First-principles data

At the PBE+D3(BJ) level, a 2D slab of TaSSe [#11] (2 layers thick) shows a mean distance to the nearest neighbour of 2.502 Å, a height between the outermost atoms of 9.576 Å and a mean spacing of the layers of 6.199 Å. At the PET-MAD-S 1.6+D3(BJ) (machine-learned potential) level, Sb2SeSTe [#10] shows a bulk modulus of 36 GPa. According to HSE06, a neutral V_Sn center in SnSi5C6 [#156] (calculated in a cell of 48 atoms) (remark: doubtful: the moment doesn't fit the electron count, so bands are partly filled on this k-mesh) has a theoretical gap between filled and empty levels of 0.000 eV, a net spin moment of the cell of 1.5 μB and a largest spin moment on one atom of 0.379 μB. According to PET-OMat-S (machine-learned potential), the (100) facet of titanium monosilicide [#65] (d_slab = 7.3 Å) has a surface energy of 1.48 J/m². According to PET-OMat-S (machine-learned potential), zinc blende gallium mononitride [#216] has a volume of 11.8 Å³ per atom. Experiment gives GaN (P63mc) a volume of 11.52 Å³/atom (diffraction). According to PBE, a neutral V_B center in Na3BN2 [#14] (calculated in a cell of 24 atoms) has a net spin moment of the cell of 1 μB and a largest spin moment on one atom of 0.453 μB. According to r2SCAN+D3(BJ), AlGaP2 [Cm] (remark: doubtful: it includes the strain energy of another functional's geometry) has an energy of formation of -0.62 eV per atom. At the PET-OMat-S (machine-learned potential) level, the (010) facet of ordered Ga0.75Al0.25As [#8] (d_slab = 10.2 Å) shows a surface energy of 0.52 J/m².